DFT results

niobium oxide diiodide in C2, monoclinic by PET-OMAD-S+D3(BJ) (machine-learned potential) => atomic volume 24.9 Å³ per atom
hafnium diselenide, P replacing Se in a sheet, 12.5% P doping by DFT-PBEsol => out-of-plane distance between the outermost atoms 3.401 Å, average bond length at the dopant site (3 nearest neighbors) 2.479 Å, per-atom area change ΔA/A0 4.066 %
In2GaP3 in P3m1, trigonal, Ge replacing In (site 2 of 2), substitution level 1/8 by PET-OMat-S (machine-learned potential) => energy of substitution 0.61 eV
ordered Mg0.2Zn0.8Te(11-20) surface in R3m, rhombohedral, 4.3 Å thick film by DFT (r2SCAN) => nearest-neighbor distance averaged over all atoms 2.593 Å, slab thickness d between the centres of the outermost atoms 3.015 Å, minimum distance between any two atoms 2.568 Å
ordered Mg0.5Zn0.5O in Pmn21, orthorhombic by PBE0@PBE => calculated lowest direct bandgap 4.303 eV; vs measured: Mg0.5Zn0.5O (alloy, P63mc): band gap 4.5 eV (film)
ordered K0.5Na0.5Au(110) surface in P4/mmm, tetragonal, 5.3 Å thick film by DFT-PBE => surface energy σ 0.22 J/m²
ordered W0.8Mo0.2S2 in Cm, monoclinic by MACE-MPA-0+D3(BJ) (machine-learned potential) (remark: without LO-TO splitting) => maximum zone-center phonon frequency (no LO-TO splitting) 458 cm-1
AlBN2 in Pmc21, (010) surface, 10.0 Å film by DFT (LDA) => IP 5.45 eV
Pb2SeTe in Cm by DFT (r2SCAN) => lattice constant a 23.34 Å, b-axis lattice constant 4.496 Å, c-axis length 7.784 Å, ρ_calc 8.031 g/cm3, nearest-neighbor distance averaged over all atoms 3.139 Å, lattice angle β of the conventional cell 109.4 degrees
ordered PbSe0.5S0.5 in P4/mmm, tetragonal by WC (remark: doubtful: it includes the strain energy of another functional's geometry) => ΔH_mix relative to PbS (Fm-3m) and PbSe (Fm-3m) 13.23 meV per atom
2H-aluminum phosphide by SevenNet-l3i5+D3(BJ) (machine-learned potential) => enthalpy of formation -0.59 eV per atom; vs measured: AlP (F-43m): formation enthalpy -166.5 kJ/mol (single crystal, 298 K)
In2GaAl3N6 in Cm, monoclinic by HSE06@PBE => calculated maximum bandgap in the neighbourhood of the Fermi energy 2.603 eV, calculated highest occupied to lowest unoccupied eigenvalue gap 2.603 eV